First-principles data

With rev-vdW-DF2, we obtain for monoclinic GaBi3S3Te3 (Pm) (cell parameters taken from Bi3SbS3Te3) an electron effective mass of 0.29 m₀.

Calculations on μ-Co7Nb6 with DFT-r2SCAN yield a calculated band gap of 0.00 eV.

With r2SCAN+D3(BJ), we obtain for trigonal MoTiNbS6 (P3m1) (+2% biaxial strain parallel to (0001)) a perpendicular strain ε⊥ along the (0001) normal of -0.787 %.

Calculations on LaNi2Ge (Cmcm) (+0.8% biaxial strain in the (001) plane) with DFT-r2SCAN yield an atomic volume of 18.0 A^3/atom.

With DFT (LDA), we obtain for rhombohedral ZnAsP (R3m) (remark: doubtful: it includes the strain energy of another functional's geometry) a heat of formation of 0.17 eV/atom.

Calculations on cubic UGe3 (Pm-3m) with DFT-HSE06 yield an atomic volume of 17.9 A^3/atom. Experimentally, UGe3 (Pm-3m) has a volume of 18.60 Å³/atom (diffraction).

Calculations on tetragonal NiAg8 (I4/mmm) (-1.5% biaxial strain parallel to (001)) with DFT-HSE06 yield a mean density of states in a window of roughly ±0.2 eV centred on EF of 0.254 states/eV per atom, a strain energy Es of 1.645 meV atom⁻¹ and an avg. in-plane stress (+ = tension) of -0.575 GPa.

With DFT-PBEsol, we obtain for tetragonal Pt2Au4Ca (I4/mmm) a mean density of states in a window of roughly ±0.2 eV centred on EF of 0.406 states/eV per atom.

Calculations on rhombohedral BiSc2SbO6 (R3) with DFT-r2SCAN yield a bulk elastic modulus of 42 GPa.

Calculations on Ge3Si3C2 (Pm) (+1% biaxial strain in the (001) plane) with DFT-r2SCAN yield a mean density of states in a window of roughly ±0.2 eV centred on EF of 0.125 states/eV per atom, a strain energy Es of 2.231 meV atom⁻¹ and an avg. in-plane stress (+ = tension) of 2.280 GPa.

With rMS-RPBEl, we obtain for tetragonal CoRh4Zr5 (P4/mmm) (cell parameters taken from Ti5Rh4Co) a mean density of states in a window of roughly ±0.2 eV centred on EF of 0.829 states/eV per atom.

Calculations on cubic perovskite HfPbO3 with DFT-PBEsol yield a 50th-percentile optical transition energy of 5.915 eV.

Calculations on WTlCl6 (F-43m) with PET-MAD-S 1.6 (machine-learned potential) yield a polycrystalline longitudinal sound velocity of 2.109 km/s, a vt (polycrystal) of 1.085 km/s and an elastic-constant Debye temperature TD of 117.5 K.

Calculations on rhombohedral Al2In3P3As2 (R3m) (-1.2% biaxial strain parallel to (0001)) with N12 yield a calculated band gap of 0.75 eV.

With PET-OMat-S (machine-learned potential), we obtain for Mg4CoPd2Ag (R-3m) (remark: not the ground state) a heat of formation of -0.35 eV/atom.

Calculations on o-Zr3N4 with DFT-PBEsol yield a unit-cell parameter a of 9.660 Å, a unit-cell parameter b of 3.266 Å, a lattice constant c of 10.77 Å, a density of 6.445 g/cm3 and a mean NN distance of 2.120 Å. In the lab, it shows a = 9.729 Å (X-ray powder diffraction refinement, on the paper's own axes). In the lab, Zr3N4 (phase not stated) shows a density of 5.9 g/cm³.

Calculations on tetragonal Cu2Co2Ti3 (I4/mmm) (at p = 12 GPa) with DFT-PBEsol yield a unit-cell parameter a of 2.923 Å, a lattice constant c of 19.75 Å, a density of 7.647 g/cm3, a mean NN distance of 2.470 Å, a minimum first-shell distance around Co of 2.446 Å and a maximum first-shell bond length around cobalt of 2.923 Å.

With DFT-HSE06, we obtain for tetragonal NbTiPbBaO6 (I4/mmm) (at p = 3 GPa) a calculated band gap of 0.00 eV.

Calculations on CaCu2Sn2 (I4/mmm) with DFT-PBEsol yield a mean density of states in a window of roughly ±0.2 eV centred on EF of 0.332 states/eV per atom and an energy difference ΔE with respect to the C2/m phase of 53.11 meV atom⁻¹.

Calculations on AsSb3S3Te3 (Pm) with HSE06+D3(BJ) yield a calculated minimum direct energy gap of 0.554 eV.

Calculations on tetragonal Ru5AgCo4 (P4/mmm) with vdW-DF-C09 yield a mean density of states in a window of roughly ±0.2 eV centred on EF of 1.324 states/eV per atom, a spin polarization near the Fermi level of -2.36 % and a maximum site-projected spin moment of 0.749 μ_B.

With DFT-HSE06, we obtain for hexagonal YbNaSe2 (P63/mmc) an electron effective mass of 0.50 m₀.

Calculations on N-Nb2O5 (C2/m) (-2.4% biaxial strain parallel to (001)) with DFT-r2SCAN (remark: doubtful: the cell isn't fully relaxed) yield an electron effective mass of 0.80 m₀. As measured, Nb2O5 (α) has an electron mass of 4 m_e (oxygen-deficient, n-type, Seebeck effect).

Calculations on InBi (P4/nmm) (-3.6% biaxial strain in the (100) plane) with DFT-r2SCAN yield a calculated band gap of 0.00 eV.

With GW (G₀W₀@r2SCAN), we obtain for ZrTiO4 (P-421m) a calculated band gap of 3.86 eV. Experimentally, ZrTiO4 (alloy, Pbcn) has a band gap of 3.65 eV (diffuse reflectance at room temperature).

With MACE-MPA-0 (machine-learned potential), we obtain for Ta5Au7 (C2/m) (remark: without LO-TO splitting) a maximum zone-center phonon frequency (no LO-TO splitting) of 133 cm^-1.

Calculations on trigonal TaNbSi3C5 (P3m1) with SevenNet-l3i5 (machine-learned potential) yield a polycrystalline shear modulus in the Voigt-Reuss-Hill approximation of 70.99 GPa, an E_VRH of 189.7 GPa, an elastic stiffness constant C11 of 313.0 GPa, an elastic stiffness constant C12 of 127.7 GPa, an elastic stiffness constant C13 of 128.7 GPa and an elastic stiffness constant C33 of 339.8 GPa.

With DFT-PBEsol, we obtain for tetragonal GaNi3Co4 (I4/mmm) (under biaxial strain of +1% in the (001) plane, other dimensions fixed) a mean NN distance of 2.451 Å, a minimum first-shell distance around Co of 2.446 Å and a maximum first-shell bond length around cobalt of 2.540 Å.

Calculations on trigonal CsGeO6Cl (P312) (+1.6% [11-20] uniaxial strain) with optB88-vdW (remark: doubtful) yield a mh* (harmonic average over directions) of 5.834 m₀.

Calculations on orthorhombic Ni4PdCo2Pt (Pmmm) with MACE-MPA-0 (machine-learned potential) yield a bulk elastic modulus of 203 GPa.

With rMS-RPBEl, we obtain for tetragonal AlK3F6 (I4/m) a calculated minimum direct energy gap of 7.622 eV.

Calculations on rhombohedral K3TeO3F3 (R3) (+3% biaxial strain parallel to (0001)) with DFT-HSE06 yield a calculated minimum direct energy gap of 4.648 eV, a strain energy Es of 5.591 meV atom⁻¹ and an avg. in-plane stress (+ = tension) of 1.808 GPa.